First-principles data

According to r2SCAN, rhombohedral In3BiO6 (R3, No. 146) has a volume of 13.6 Å³/atom.
In the lab, As2Se3 (P21/c) shows a volume of 25.93 Å³/atom (diffraction). According to r2SCAN, rhombohedral As2Se3 (R-3m, No. 166) has a volume of 24.0 Å³/atom.